According to DFT (PBEsol), the rock-salt yttrium monobismuthide (110) surface in Fm-3m, no. 225 (13.2 Å thin film) has an E_surf of 1.05 J/m2.
According to WC, Al(Mg) in ordered Mg₀.₅Zn₀.₅O in R3m, no. 160 (with 14.3% aluminum) has a theoretical max. energy gap near E_F of 1.613 eV and a theoretical electronic gap between occupied and empty levels of 0.000 eV. In the lab, Mg0.5Zn0.5O (alloy, P63mc) shows a band gap of 4.5 eV (film).
At the DFT (PBEsol) level, a neutral H interstitial in RbH in I4/mmm (under -2% of biaxial strain in the (001) plane, 32-atom cell) shows a maximum spin magnetic moment on a single atom of 0.034 Bohr magnetons.
According to DFT (PBE), the wurtzite tin monocarbide (11-20) surface in P6₃mc, no. 186 (H-terminated 10.7 Å slab) has an EA of 2.61 eV.
According to DFT (PBE), the ordered CdSe₀.₆Te₀.₄ (100) surface in Imm2, no. 44 (6.8 Å thin film) has an E_surf of 0.26 J/m2.
According to DFT (PBEsol), Ta₄CoNi in I422, no. 97 has a theoretical electronic band gap of 0.00 eV.
At the DFT (PBE) level, the ordered Hg₀.₅Zn₀.₅O (110) surface in Cmmm, no. 65 (6.1 Å thin film) shows an E_vac − E_VBM of 5.48 eV.
At the PBE+D3(BJ) level, Si(Al) (site 8 of 8) in ordered AlSe₀.₈₇₅S₀.₁₂₅ in Cm, no. 8 (sublattice concentration 1/16) shows a substitutional energy of 1.72 eV.